First-principles data

At the r2SCAN+rVV10 level, a (0001)-oriented surface of AgSb4Se7 (P-3m1, no. 164) shows a surface formation energy of 0.16 J/m^2.
At the phonons alone in r2SCAN, at 300 K level, Hf2ZrC3 (P-3m1) shows a r2SCAN electron mean free path at 300 K of 22.9 nm.
At the r2SCAN+U level, NiO4Se (Cmcm, no. 63) shows a total magnetic moment per atom of 0.00 μB per atom.
According to r2SCAN+rVV10, ordered Sb2Te2.5S0.5 (Cm, no. 8) has a mean atomic volume of 31.6 Å³ per atom.
According to DFT-r2SCAN, Ni2O8Te3 (C2/c, no. 15) has a formation energy from the elements of -1.13 eV/atom.
According to r2SCAN+rVV10, CsDy2Ag3Te5 (Cmcm) has a G of 20 GPa and a modulus of elasticity of 51 GPa.
At the DFT-r2SCAN level, Dy2O3 (P-3m1, no. 164) shows a mean atomic volume of 13.4 Å³ per atom. Measurements on Dy2O3 (Ia-3) find a volume of 15.01 Å³/atom (diffraction).
According to DFT-r2SCAN, AuBa8N8O16Ta7 (P4mm, no. 99) has a density ρ of 8.58 g/cm^3, a formation energy ΔEcp relative to the most competing phases of 227 meV per atom and an atomisation energy per atom of 6.32 eV/atom.
At the DFT-HSE06 level, BaCa(CO3)2 (P321) shows a calculated Eg of 6.13 eV.
At the DFT-r2SCAN level, BrCa2H3 (P-3m1, no. 164) shows a total magnetic moment per atom of 0.00 μB per atom.
According to DFT-r2SCAN, Ag8Al (I4/mmm, no. 139) has a total magnetic moment per atom of 0.00 μB per atom.
At the r2SCANh level, AuLi12Pa3Se16 (C2, no. 5) shows a mean atomic volume of 21.6 Å³ per atom.